First-principles data

Q: What does GFN1-xTB (tight binding) give for a 2D sheet of WMoS4 (+1.5% biaxial strain in its plane)?
A: The calculated E_gap is 1.38 eV.

Task: estimate the MACE-MPA-0 (machine-learned potential) result for TiPd2Cd (space group P4/mmm, #123).
Answer: Voigt–Reuss–Hill shear modulus 32.25 GPa, Young's modulus (Voigt–Reuss–Hill average) 87.71 GPa, stiffness matrix element C11 123.6 GPa, stiffness matrix element C12 100.9 GPa, stiffness matrix element C13 92.44 GPa and stiffness matrix element C33 122.1 GPa

Task: estimate the LDA result for Sn2OF2 (space group C2/m) (+0.5% biaxial strain in the (001) plane) (remark: doubtful: the k-points may have missed a band edge, or a crossing of bands).
Answer: harmonic average of the effective mass of holes over crystal directions 0.926 m_0

Q: What does PBE give for rock-salt TiC (space group Fm-3m)?
A: The electronic DOS in a window of about ±0.2 eV centered on the Fermi energy is 0.150 states/eV per atom and the average Fermi velocity is 5.697 10⁵ m/s.

Experimentally, LaCo2P2 (I4/mmm) has an ordered moment of 0.46 μB (single crystal, for Co, 2 K, spontaneous magnetisation per Co).
Q: What does r²SCAN give for ThCr2Si2-type LaCo2P2 (space group I4/mmm)?
A: The total DOS at the Fermi energy is 0.593 states/eV per atom, the spin polarization near EF is 30.14 % and the maximum site-projected spin moment is 0.641 μB.

Task: estimate the rVV10 result for SnGeSb4S8 (space group C2/m, #12).
Answer: average volume per atom 24.7 Å3/atom

Task: estimate the r²SCAN result for La3CoSnO8 (space group Cmcm, #63).
Answer: maximum site-projected spin moment 2.940 μB

Q: What does PBEsol give for NaLaAg2Zn2 (space group Cm, #8) (-0.8% uniaxial strain along [010])?
A: The electronic DOS in a window of about ±0.2 eV centered on the Fermi energy is 0.630 states/eV per atom, the strain energy per atom is 0.366 meV atom⁻¹ and the uniaxial tensile stress (negative in compression) is -0.505 GPa.

Task: estimate the LAK result for Mg3Cd2O5 (space group I4/mmm, #139) (+1.2% biaxial strain in the (100) plane).
Answer: conduction-band effective mass 0.27 m_0

Task: estimate the PBEsol result for HfMn6Sn4Ge2 (space group P6/mmm, #191).
Answer: net magnetic moment μ 0.95 μ_B/atom

Task: estimate the PBE result for PtNiGe2 (space group Pmn2_1, #31) (+2% uniaxial strain along [001]).
Answer: longest Ge–neighbour distance in the first coordination sphere 2.681 Å and average Poisson strain -0.622 %

Task: estimate the rSCAN result for tristrontium tungstate (space group R-3, #148).
Answer: calculated E_gap 3.64 eV

Task: estimate the PET-MAD-S 1.6 (machine-learned potential) result for AgInAsCl (space group P3m1, #156) (-2% biaxial strain in the (0001) plane).
Answer: lowest Γ-point phonon frequency excluding acoustic modes (imaginary reported as negative) 22.69 cm-1

As measured, AlSb (F-43m) has a band gap of 1.58 eV (indirect).
Q: What does B3LYP give for wurtzite aluminum antimonide (space group P6_3mc, #186)?
A: The calculated E_gap is 2.08 eV.

As measured, AlAs (F-43m) has a volume of 22.67 Å³/atom (diffraction).
Task: estimate the r²SCAN result for aluminum arsenide (space group Pa-3, #205).
Answer: average volume per atom 21.1 Å3/atom

Task: estimate the PBE result for B2 VRu (remark: doubtful: it includes the strain energy of another functional's geometry).
Answer: enthalpy of formation -0.21 eV atom⁻¹

Q: What does PBE+D3(BJ) give for Ti2SSe3 (space group P3m1, #156)?
A: The enthalpy of formation is -1.19 eV atom⁻¹.

Q: What does PBE give for a sheet of CoMoS2Se2 (-3% uniaxial strain in its plane, at right angles to a shortest lattice vector)?
A: The electronic DOS in a window of about ±0.2 eV centered on the Fermi energy is 0.568 states/eV per atom, the spin polarization near EF is 62.22 %, the maximum site-projected spin moment is 0.734 μB, the strain energy per atom is 5.439 meV atom⁻¹ and the in-plane uniaxial stress (+ tensile, − compressive) is -1.727 N/m.

Task: estimate the PBE result for Mo2CoNi (space group Pmmm).
Answer: electronic DOS in a window of about ±0.2 eV centered on the Fermi energy 0.841 states/eV per atom and average Fermi velocity 3.488 10⁵ m/s

Q: What does PBEsol give for ScNbNi2 (space group Pm) (-1.2% uniaxial strain along [100])?
A: The electronic DOS in a window of about ±0.2 eV centered on the Fermi energy is 0.729 states/eV per atom, the average Fermi velocity is 2.110 10⁵ m/s, the strain energy per atom is 0.854 meV atom⁻¹ and the uniaxial tensile stress (negative in compression) is -1.142 GPa.

Q: What does r²SCAN give for HfZrGe2O8 (space group Cm, #8)?
A: The density is 5.947 g/cm3, the average nearest-neighbor distance is 1.861 Å, the cell parameter a is 12.47 Å, the unit-cell parameter b is 3.838 Å, the cell length c is 6.633 Å and the β (conventional cell) is 107.3 degrees.

In the lab, AgBi2 (phase not stated) shows a band gap of 0 eV (a metal, no gap).
Q: What does LAK give for AgBi2 (space group P6/mmm)?
A: The calculated E_gap is 0.00 eV.

Q: What does PBE+D3(BJ) give for titanium tetrabromide (space group C2/c, #15) (+1.2% biaxial strain in the (001) plane) (remark: doubtful)?
A: The harmonic average of the effective mass of holes over crystal directions is 0.951 m_0.

Q: What does PBE give for a sheet of WSe2?
A: The EA is 3.57 eV.

Task: estimate the PBEsol result for a 2D sheet of Zr2SSe3.
Answer: EA 5.27 eV

Task: estimate the HSE06@PBE result for Ba2LaAg5Se6 (space group C2/m, #12).
Answer: calculated E_gap 2.13 eV

Task: estimate the r²SCAN result for Cs2In2Cr2O7 (space group P-31m, #162).
Answer: maximum site-projected spin moment 2.920 μB

Q: What does LDA give for Ge3Si (space group P3m1, #156) (-0.5% uniaxial strain along [0001]) (remark: doubtful: the gap is so narrow that the bands may be crossed or inverted)?
A: The calculated minimum direct band gap is 0.119 eV.

Task: estimate the PBE+D3(BJ) result for Sn4GeSe10 (space group P-3m1, #164).
Answer: enthalpy of formation -0.32 eV atom⁻¹

Q: What does PBEsol give for ZnHgSSe (space group R3m)?
A: The calculated minimum direct band gap is 0.171 eV.

Q: What does LAK give for HfVO4 (space group P-4m2, #115)?
A: The maximum site-projected spin moment is 1.096 μB.

Q: What does r²SCAN give for Si2C3 (space group I-4m2, #119) (+2.4% uniaxial strain along [001], other dimensions held)?
A: The calculated E_gap is 1.39 eV.